γ-Mg2SiO4 (+1% biaxial strain parallel to (110)) was studied in DFT (PBEsol), where its strain-induced change in total energy equals 2.232 meV per atom and its half-trace of the in-plane stress tensor (compression negative) equals 3.749 GPa.
Within hybrid DFT (HSE06), R-Nb2O5 (space group C2/m) (under uniaxial strain of -3% in the [001] direction) is found to have a volume of 13.6 Å³ per atom. Experimentally, unstrained Nb2O5 (C2/m) has a volume of 14.64 Å³/atom (diffraction).
Within r2SCAN+D3(BJ), LiCd2GaTe4 (space group I-42m) (under 6 GPa pressure) is found to have a volume of 28.1 Å³ per atom.
Within DFT (PBEsol), ordered Ba0.5Sr1.5GeSe4 (space group Pm) is found to have a formation energy per atom of -1.30 eV/atom.
Within r2SCAN+SOC, Y3Au2Ga (space group P4/mmm) ([100] axis strained by +1.5%, remaining dimensions unchanged) is found to have a density of states within about 0.2 eV of the Fermi energy of 0.529 states/eV per atom, a strain-induced change in total energy of 2.020 meV per atom and a tension-positive uniaxial stress of 1.712 GPa.
Within PET-OMat-S (machine-learned potential), HfTiSi (space group Ima2) is found to have a volume of 17.3 Å³ per atom.
Within TPSS, Zr3Au (space group P4/mmm) (on the lattice of Nb3Au) is found to have a density of states within about 0.2 eV of the Fermi energy of 1.186 states/eV per atom and an average Fermi velocity of 3.332 10⁵ m/s.
K2ThI2Br4 (space group C2/m) was studied in LAK (remark: doubtful: it includes the strain energy of another functional's geometry), where its formation energy per atom equals -2.03 eV/atom.
La2Bi2O4SeS (space group Pm) was studied in DFT (r2SCAN), where its formation energy per atom equals -2.21 eV/atom.
Within hybrid DFT (HSE06), wurtzite GaP (space group P63mc) ((11-20) biaxial strain, ε∥ = +3%, ε⊥ = 0) is found to have a calculated smallest valence-to-conduction band gap at the same k-point of 2.055 eV. Experimentally, GaP (P63mc) has a band gap of 2.19 eV (nanostructure, film, 10 K, photoluminescence excitation).
ordered Sn0.5Ge0.5Se0.5Te0.5 (space group P21/m) was studied in r2SCAN+rVV10, where its hole eff. mass (directional harmonic avg.) equals 0.361 m_e.
Hf3ZrTi2Au3Cu3 (space group Cmm2) (+1.2% uniaxial strain along [001]) was studied in hybrid DFT (HSE06), where its calculated energy band gap equals 0.00 eV.
Within DFT (r2SCAN), rhombohedral LaAlO3 (space group R-3c) (+1.2% uniaxial strain along [1-100]) is found to have a strain-induced change in total energy of 1.434 meV per atom and a tension-positive uniaxial stress of 3.620 GPa.
InGaAlN3 (space group P3m1) was studied in DFT (PBEsol), where its lowest zone-center optical phonon frequency (negative if imaginary) equals 87.51 cm^-1.
TiGe3O8 (space group C2/m) (on the lattice of SnGe3O8) was studied in hybrid DFT (HSE06), where its calculated smallest valence-to-conduction band gap at the same k-point equals 3.605 eV.
Cd2GaPN4 (space group Pmn21) was studied in DFT (LDA), where its CBM effective mass equals 0.24 m_e.
Pd3In (space group Pm-3m) was studied in PBEsol+SOC, where its density of states within about 0.2 eV of the Fermi energy equals 0.825 states/eV per atom and its average Fermi velocity equals 3.419 10⁵ m/s.
V4InC2As (space group P-6m2) was studied in DFT (PBEsol), where its formation energy per atom equals -0.54 eV/atom.
BaSr2Hf3O9 (space group P4/mmm) was studied in MACE-MPA-0+D3(BJ) (machine-learned potential), where its second-order elastic constant C44 equals 85.93 GPa, its Poisson's ratio (Voigt–Reuss–Hill average) equals 0.249, its longitudinal sound velocity vl (polycrystalline) equals 6.254 km s⁻¹, its shear sound speed (polycrystalline) equals 3.616 km s⁻¹ and its Debye temperature from elastic wave velocities equals 493.6 K.
Within DFT (r2SCAN), ordered Mg0.5Zn0.5O (space group P-6m2) is found to have a lattice parameter a of 3.472 Å, a c of 4.276 Å, a calculated density of 4.528 g/cm3, an average nearest-neighbour interatomic distance of 2.004 Å and a minimum distance from Zn to any other atom of 2.004 Å.
Within OFR2, In4LaCd (space group P4/mmm) is found to have a formation energy per atom of -0.24 eV/atom.
Within DFT (r2SCAN), CrB-type VB (space group Cmcm) (-1.2% biaxial strain parallel to (100)) is found to have a lattice parameter a of 3.050 Å, a b-axis lattice constant of 7.909 Å, a c of 2.922 Å, a calculated density of 5.819 g/cm3, an average nearest-neighbour interatomic distance of 1.993 Å and a shortest B–neighbor distance in the first coordination shell of 1.771 Å. When VB (Cmcm) is measured, a = 3.062, b = 8.05, c = 2.973 Å (295 K, diffraction, on the paper's own axes). When unstrained VB (Cmcm) is measured, the density is 5.6 g/cm³.
Within DFT (r2SCAN), Ba3As2O8 (space group R-3m) is found to have a low-frequency dielectric constant of 18.5.
Within hybrid DFT (HSE06), NaAcSbH (space group P-6m2) ([0001] axis strained by +2%, remaining dimensions unchanged) is found to have a calculated smallest valence-to-conduction band gap at the same k-point of 1.423 eV, a strain-induced change in total energy of 2.503 meV per atom and a tension-positive uniaxial stress of 1.681 GPa.